Computed values

[MACE-MPA-0 (a learned potential that was trained on PBE), at its own relaxed structure and not DFT's] rock-salt NaI: volume per atom = 35 Å3/atom; vs measured: volume 33.90 Å³/atom (diffraction)
[HSE06+D3] orthorhombic Nb3KO8 [Cmcm]: volume per atom = 15 Å3/atom; vs measured: volume 14.91 Å³/atom (diffraction)
[revTPSS] hexagonal ReK2H9 [P-62m]: volume per atom = 12 Å3/atom; vs measured: volume 12.30 Å³/atom (diffraction)
[r2SCAN+D3] mixed-valence perovskite AuCsCl3: volume per atom = 30 Å3/atom; vs measured: volume 30.49 Å³/atom (diffraction)
[revPBE+D3] monoclinic Pt3Ta [P21/m]: volume per atom = 15 Å3/atom; vs measured: volume 15.35 Å³/atom (diffraction)
[r²SCAN] beta-tungsten oxide (W10O29): volume per atom = 14 Å3/atom; vs measured: volume 13.67 Å³/atom (diffraction)
[optB86b-vdW] chalcopyrite CdSnP2 [I-42d]: volume per atom = 26 Å3/atom
[MS2] α-P4S3: volume per atom = 28 Å3/atom; vs measured: volume 24.29 Å³/atom (diffraction)
[revPBE] CrB-type YSi: volume per atom = 22 Å3/atom
[optB86b-vdW] KBaB5O9 [P21/c]: volume per atom = 12 Å3/atom; vs measured: volume 12.29 Å³/atom (296 K, diffraction)
[PBE+D3] U3Si [I4/mcm]: volume per atom = 18 Å3/atom; vs measured: volume 19.77 Å³/atom (diffraction)
[vdW-DF2] eta-carbide-type Ni2Ti4O: volume per atom = 14 Å3/atom; vs measured: volume 12.98 Å³/atom (diffraction)